{"formula": "Sm2RhGe3", "sg": "P6/mmm, #191", "xc": "DFT (r2SCAN)", "modulus of elasticity in shear [GPa]": 57, "modulus of elasticity in tension [GPa]": 143}
{"formula": "Gd2ZrO5", "sg": "Cmcm, #63", "case": "(011) surface", "xc": "DFT (r2SCAN)", "γ_surf [J m-2]": 1.03}
{"formula": "MnGaGe", "sg": "P4/nmm", "case": "(111) surface", "xc": "DFT (r2SCAN)", "E_vac − E_F [eV]": 4.31}
{"formula": "Mg3PdCu", "sg": "Cmcm", "xc": "DFT (r2SCAN)", "computed band gap [eV]": 0.00}
{"formula": "BiInTe", "sg": "P21/m", "xc": "r2SCAN+rVV10", "ΔE_f [eV per atom]": -0.30}
{"formula": "YRu2SiC", "sg": "Cmcm, #63", "case": "(001) surface", "xc": "r2SCAN+rVV10", "E_vac − E_F [eV]": 3.35}
{"formula": "Ag8Ga7BO16", "sg": "C2/m, #12", "xc": "r2SCANh", "ΔE_f [eV per atom]": -1.33}
{"formula": "Ag2TeO4", "sg": "C2/c, #15", "xc": "DFT (r2SCAN)", "net magnetic moment μ [Bohr magnetons per atom]": 0.00}
{"formula": "Rh3Pb2Sb", "sg": "Cmcm", "case": "(100) surface", "xc": "the study of adsorption in the RPA (on RPBE's orbitals and structures)", "RPA site-preference energy of CO (top minus best other site) [eV]": 0.07}
{"formula": "Zn3TeSe2", "sg": "Cc, #9", "xc": "HSE06+D3", "net magnetic moment μ [Bohr magnetons per atom]": 0.00}
{"formula": "Sm2Cd3Sn3", "sg": "Pmmm", "case": "(010) surface", "xc": "r2SCAN+rVV10", "γ_surf [J m-2]": 0.94}
{"formula": "RbAg2SbS4", "sg": "P3221, #154", "xc": "DFT (r2SCAN)", "ΔE_f [eV per atom]": -0.50}
{"formula": "Hf3TaN2", "sg": "Cmcm, #63", "xc": "DFT (r2SCAN)", "ΔE_f [eV per atom]": -1.24}
{"formula": "AgIn2SbTe2", "sg": "I-4m2, #119", "xc": "HSE06 with spin-orbit coupling where it matters, at 300 K", "valence-band DOS effective mass m_d* from HSE06 [mₑ]": 0.30}
{"formula": "Tb5Zn4Tl", "sg": "R-3m", "xc": "DFT (r2SCAN)", "ρ [g/cc]": 8.87, "DOS(E_F) [per eV per atom]": 0.933}
{"formula": "BaCu4Al8", "sg": "I4/mmm", "xc": "r2SCAN+rVV10", "mean atomic volume [Å³/atom]": 15.9}
{"formula": "Ti3Ni20B6", "sg": "Fm-3m", "case": "(311) surface, no spin", "xc": "DFT (r2SCAN)", "E_vac − E_F [eV]": 4.83}
{"formula": "Mg4ZrTi5O16", "sg": "P1, #1", "case": "(012) surface", "xc": "DFT (r2SCAN)", "γ_surf [J m-2]": 1.25}
{"formula": "Mg8PdPt2", "sg": "Immm, #71", "case": "(010) surface", "xc": "DFT (r2SCAN)", "γ_surf [J m-2]": 1.01}
{"formula": "Ba2HfO4", "sg": "I4/mmm, #139", "case": "O vacancy", "xc": "the study of a defect in HSE06 (on r2SCAN+rVV10's structures)", "donor level below the CBM (HSE06) [eV]": 0.75, "distance of the deepest charge transition level from the closer band edge, calculated with HSE06 [eV]": 2.01}
{"formula": "gahnite (ZnAl2O4)", "xc": "DFT (r2SCAN)", "mean atomic volume [Å³/atom]": 9.4, "lab value": "volume 9.44 Å³/atom (diffraction)"}
{"formula": "La7PdNb24O72", "sg": "P1, #1", "xc": "DFT (r2SCAN)", "remark": "the magnetic order is undecided", "site magnetic moment (max.) [Bohr magnetons]": 0.44, "saturation magnetization [T]": 0.01}
{"formula": "K2BaBr6", "sg": "P-1, #2", "xc": "r2SCAN+rVV10", "ΔE_f [eV per atom]": -1.71}
{"formula": "SrTe3O8", "sg": "P42/m, #84", "case": "Te-site Sb", "xc": "r2SCAN, against HSE06's band edges", "acceptor ionization energy [eV]": 0.73, "depth ΔE of the deepest defect level from the closer of E_c and E_v [eV]": 0.73}